Calculated properties

Task: estimate the r²SCAN result for the (001) SrCe2O4 surface (space group Cmcm, no. 63).
Answer: vacuum work function 2.68 eV

Task: estimate the r²SCAN result for the (11-23) Ti3O surface (space group P312, no. 149).
Answer: surface energy 1.95 J m⁻²

Q: What does HSE give for NH4GeCl3 (space group Pna2_1, no. 33) (carriers: holes)?
A: The smallest principal hole effective mass (HSE06) is 0.51 m_e, the maximum effective mass of holes over all directions with the HSE06 hybrid functional is 0.82 m_e, the assured valence-band density of states effective mass at the HSE06 level is 0.67 m_e, the p-type Fermi surface complexity factor calculated with the HSE06 hybrid functional is 1.0, the assured p-type complexity factor at the HSE06 level is 1.0 and the HSE06 minimum direct VB1–VB2 splitting near the VBM is 0.63 eV.

Task: estimate the r²SCAN result for La2Zr3RuSn2 (space group P4/mmm, no. 123).
Answer: mass per unit volume 6.96 g/cc, decomposition energy (negative if stable) 40 meV per atom, cohesive energy (E_coh) 5.37 eV atom⁻¹ and N(EF) 0.59 per eV per atom

Task: estimate the r²SCAN result for Y3AsSe3 (space group Pm-3m).
Answer: magnetization M 0.00 μB per atom

Q: What does r2SCAN+rVV10 give for RaSrSi2N4 (space group P2_1/c, no. 14)?
A: The ΔHf is -1.39 eV atom⁻¹.

Task: estimate the r²SCAN result for IrPtGe2 (space group P2_1/m, no. 11).
Answer: ΔHf -0.45 eV atom⁻¹

Q: What does r²SCAN give for Fe2Co4Pt9Al (space group P4/mmm, no. 123)?
A: The computed Eg is 0.00 eV.

Task: estimate the DD-r2SCANH with spin-orbit coupling result for Mg3Se2S (space group C2).
Answer: DD-r2SCANH minimum direct gap minus fundamental gap 0.00 eV

Q: What does HSE give for ZnMo2O7 (space group P2_1/c, no. 14)?
A: The computed minimum vertical gap between the valence and conduction bands is 4.97 eV.

Task: estimate the RPBE result for the (100) Cr3Te4 surface (space group I-43m, no. 217).
Answer: DFT-RPBE adsorption energy E_ads of O 0.64 eV, ΔE_CO* (RPBE) -0.59 eV and difference in adsorption energy (O minus CO) calculated with the RPBE functional 1.23 eV

Task: estimate the r²SCAN result for Ni2InSnO6 (space group R3).
Answer: volume 10.8 Å³/atom

Task: estimate the r2SCAN+U result for Ca2HfTiO6 (space group R3, no. 146).
Answer: volume 12.8 Å³/atom

Q: What does r²SCAN give for AgNiO2 (space group Pnma, no. 62)?
A: The volume is 11.8 Å³/atom.
When AgNiO2 (R-3m) is measured, the volume is 11.45 Å³/atom (diffraction).

Task: estimate the r²SCAN result for Co4IrPt4 (space group C2/m).
Answer: mass per unit volume 16.46 g/cc, decomposition energy (negative if stable) 84 meV per atom, cohesive energy (E_coh) 5.46 eV atom⁻¹ and N(EF) 0.77 per eV per atom

Q: What does r²SCAN give for the (11-21) Cu2SiO3 surface (space group P6_3/mmc, no. 194) (remark: perhaps lowered by a distortion)?
A: The surface energy is 0.65 J m⁻².